Within PBEsol, cubic TiPdZnIn (F-43m) is found to have an elastic constant C44 of 72.21 GPa, a free-carrier plasma energy averaged over all directions of 4.101 eV, an orientation-averaged ρλ product of 13.46 10⁻¹⁶ Ω m² and a Poisson's ratio νH in the Hill approximation of 0.402.

Within PBEsol, triclinic Cs2Bi2O5 (P1) (-0.75% [100] uniaxial strain) (remark: doubtful) is found to have a maximum distance from Cs to its first-shell neighbors of 3.609 Å.

trigonal Ga2PAs (P3m1) (under biaxial strain of +1% in the (0001) plane) was studied in EV93, where its calculated direct band gap equals 1.170 eV. Experiment gives GaP0.5As0.5 (alloy, F-43m) a smallest direct gap of 2.04 eV (polycrystal, 1e+17 carriers per cm³, 300 K, electroreflectance).

CoNiB2 (Amm2) (at 8 GPa) was studied in PBEsol, where its density of states N(E) averaged over approximately EF ± 0.2 eV equals 0.495 states/eV per atom, its Fermi-surface average of vF equals 3.394 10⁵ m/s, its free-carrier plasma energy averaged over all directions equals 4.994 eV and its orientation-averaged ρλ product equals 7.780 10⁻¹⁶ Ω m².

cubic TaNb3Ni4Ga4 (P-43m) was studied in r2SCAN, where its electron band mass equals 0.42 m₀.

Within r2SCAN+SOC, hexagonal LaPdGa (P-6m2) is found to have a mean atomic volume of 23.0 Å^3/atom.

Within r2SCAN, cubic HfTiRu2 (Fm-3m) (under biaxial strain of +1.2% in the (001) plane) is found to have a frequency of the lowest Γ-point optical mode (negative values denote imaginary frequencies) of 171.9 cm^-1.

tetragonal GaAl4N2As3 (I-4m2) (in the GaAl4N2P3 lattice) was studied in PET-OMat-S (machine-learned potential) (remark: without LO-TO splitting), where its highest phonon wavenumber at q = 0 (without LO–TO splitting) equals 556 cm^-1.

rhombohedral Al3PO7 (R3m) was studied in TASK, where its calculated direct band gap equals 8.226 eV.

orthorhombic SrS2 (Immm) (in the BaS2 lattice) was studied in PBEsol, where its calculated energy gap equals 0.63 eV. Experiment gives SrS2 (C2/c) a band gap of 2.47 eV (nanostructure, diffuse reflectance).

rhombohedral SnGe3S2Se2 (R3m) was studied in PBEsol, where its mean atomic volume equals 21.7 Å^3/atom.

Within r2SCAN+SOC, CaPbTe2 (P4/mmm) (remark: doubtful: it includes the strain energy of another functional's geometry) is found to have an E_f of -1.17 eV/atom.

BaSbAsO6 (P312) was studied in PBEsol (remark: without LO-TO splitting), where its highest phonon wavenumber at q = 0 (without LO–TO splitting) equals 673 cm^-1.

tetragonal CdWS4 (I41/a) was studied in PBEsol (remark: doubtful: it relaxed to a cell whose proportions differ from the given one's by over 8%), where its mean atomic volume equals 25.3 Å^3/atom.

trigonal In3NAsSb (P3m1) (+1% [1-100] uniaxial strain) was studied in PBEsol (remark: doubtful), where its λe-ph equals 0.414 and its electron mean free path (EMFP) at 300 K equals 5.787 nm.

tetragonal CdSnZn2Te4 (I-4) was studied in evGW0@PBEsol, where its calculated direct band gap equals 1.859 eV.

Within r2SCAN, tetragonal Pt3Pd (I4/mmm) (under biaxial strain of -1.5% in the (001) plane) is found to have a lattice parameter along the a axis of 3.879 Å, a c-axis length of 7.991 Å, a crystal density of 19.10 g/cm3, an average nearest-neighbor distance of 2.743 Å, a minimum first-shell distance around Pd of 2.743 Å and a maximum distance from Pd to its first-shell neighbors of 2.784 Å.

trigonal Ga3AlN2P2 (P3m1) was studied in PBEsol (remark: doubtful), where its room-temperature resistivity equals 54.9 uOhm cm.

Within WC, hexagonal HfN (P63/mmc) is found to have a mean atomic volume of 11.5 Å^3/atom. As measured, HfN (Fm-3m) has a volume of 11.53 Å³/atom (diffraction).

Rb3AsO4 (P63) was studied in SevenNet-0 (machine-learned potential), where its frequency of the lowest Γ-point optical mode (negative values denote imaginary frequencies) equals 40.60 cm^-1.

Within SevenNet-0+D3(BJ) (machine-learned potential), trigonal Al6N5As (P31m) is found to have a mean atomic volume of 12.0 Å^3/atom.

Within HSE06, monoclinic InAl2As2Sb (Cm) is found to have a calculated energy gap of 0.82 eV.

Within HISS, hexagonal MnSi2 (P6422) (remark: doubtful) is found to have a Hill shear modulus of 74.32 GPa, a Young's modulus (Voigt–Reuss–Hill average) of 168.3 GPa, an elastic constant C11 of 155.0 GPa, an elastic constant C12 of 21.39 GPa, an elastic constant C13 of 30.42 GPa and an elastic constant C33 of 224.4 GPa.

Within PET-OMat-S (machine-learned potential), tetragonal Fe6InSi (P4/mmm) is found to have a compression modulus of 132 GPa.

tetragonal TiTaCu (P4/nmm) (at 9 GPa) was studied in r2SCAN (remark: without LO-TO splitting), where its highest phonon wavenumber at q = 0 (without LO–TO splitting) equals 281 cm^-1.

Within PET-MAD-S 1.6 (machine-learned potential), TaNb5 (C2/m) is found to have an E_f of 0.00 eV/atom.

triclinic Zn3CdSSe2Te (P1) was studied in PBEsol (remark: without LO-TO splitting), where its highest phonon wavenumber at q = 0 (without LO–TO splitting) equals 291 cm^-1.

triclinic Cu2InAlTe2Se2 (P1) was studied in HSE06, where its crystal density equals 5.418 g/cm3, its average nearest-neighbor distance equals 2.500 Å, its lattice parameter along the a axis equals 5.942 Å, its length of lattice vector b equals 5.949 Å, its c-axis length equals 7.217 Å and its ⟨dNN⟩ (Al site, 4-fold coordination) equals 2.525 Å.

Within HSE06, tetragonal LaFe2Ge2 (I4/mmm) (under uniaxial strain of +1.6% in the [100] direction, other dimensions fixed) is found to have a density of states N(E) averaged over approximately EF ± 0.2 eV of 0.324 states/eV per atom, a strain energy of 3.494 meV atom⁻¹ and a σ_uniaxial (tensile > 0) of 4.089 GPa.

cubic Ti7InN2 (Fm-3m) was studied in MS1, where its mean atomic volume equals 14.6 Å^3/atom.

monoclinic CsTlTeSe4 (Cm) was studied in PBEsol, where its ΘD (elastic) equals 127.3 K.

Within LDA, trigonal Mg3Cd2HgSe6 (P3m1) is found to have a mean atomic volume of 26.9 Å^3/atom.